- titanium ditelluride in R3m: DFT (LDA) frequency of the lowest Γ-point optical mode (negative values denote imaginary frequencies) 70.91 cm⁻¹
- ferroelectric LiNbO3 in R3c, -1% biaxial strain in the (11-20) plane: PET-OMat-S (machine-learned potential) (remark: without LO-TO splitting) maximum zone-center phonon frequency (no LO-TO splitting) 857 cm⁻¹ [measured: unstrained LiNbO3 (R-3): highest zone-centre phonon = 738 cm⁻¹ (powder, Raman scattering)]